{"compound": "inverse perovskite Sc3InN", "method": "PET-MAD-S 1.6 (machine-learned potential)", "volume per atom [Å³ per atom]": 18, "experiment": "volume = 17.60 Å³/atom (diffraction)"}
{"compound": "hexagonal Gd2O3", "method": "DFT-PBEsol", "volume per atom [Å³ per atom]": 14, "experiment": "Gd2O3 (Ia-3): volume = 15.80 Å³/atom (293 K, diffraction)"}